Simulation summary

Q: What does DFT (PBE) give for PtNiAl2 (space group P21) (+0.8% biaxial strain in the (010) plane)?
A: The strain energy per atom is 1.615 meV per atom and the average in-plane stress (tensile positive) is 2.319 GPa.

Task: estimate the WC result for InN4Sc3 (space group #221) (biaxially strained by -2.4% in the (001) plane, cell otherwise fixed) (remark: doubtful: the gap is so narrow that the bands may be inverted).
Answer: hole eff. mass (directional harmonic avg.) 0.513 mₑ

Q: What does DFT (PBE) give for CLi (space group #71) (biaxially strained by -2.25% in the (100) plane, cell otherwise fixed)?
A: The softest optical mode frequency at q = 0 (negative if unstable) is 282.0 cm⁻¹, the average ε_∞ is 3.390 and the directionally averaged long-wavelength refractive index is 1.841.

Task: estimate the PW91 result for AgAuLi2O4Pd2 (space group #25) ((100)-plane biaxial strain: +2%) (remark: doubtful: the gap is so narrow that the bands may be inverted).
Answer: hole eff. mass (directional harmonic avg.) 0.533 mₑ

Q: What does PBE0@PBE give for MgO2Zn (space group #187)?
A: The calculated electronic band gap is 3.76 eV.
Experiment gives MgO2Zn (alloy, P63mc) a band gap of 4.5 eV (film).

Q: What does hybrid DFT (HSE06) give for a 2D slab of Cd2IP (lattice fixed to that of Cd2AsI) (remark: doubtful)?
A: The conduction band minimum below the vacuum level is 3.57 eV.

Q: What does DFT-LDA give for Mg3S2Se (space group #164) ((11-20)-plane biaxial strain: -2%)?
A: The calculated smallest direct gap is 3.016 eV.

Task: estimate the DFT (r2SCAN) result for bcc iron.
Answer: elastic constant C12 153.2 GPa, elastic constant C44 103.0 GPa, highest spin magnetic moment among all atomic sites 2.787 μ_B, Poisson's ratio from the Hill-averaged bulk and shear moduli 0.330, longitudinal sound speed in the polycrystalline material 5.835 km s⁻¹ and speed of sound (shear waves, polycrystal) 2.941 km s⁻¹
Experiment gives it a C12 of 136 GPa (single crystal, 300 K), a C44 of 116 GPa (bcc, 250 K), an ordered moment of 2.2 μB (for Fe, polarized neutron diffraction), a Poisson's ratio of 0.293 (293 K, soft), a longitudinal speed of sound of 5.95 km/s (polycrystal, 295 K) and a transverse speed of sound of 3.23 km/s (293 K, isotropic solid).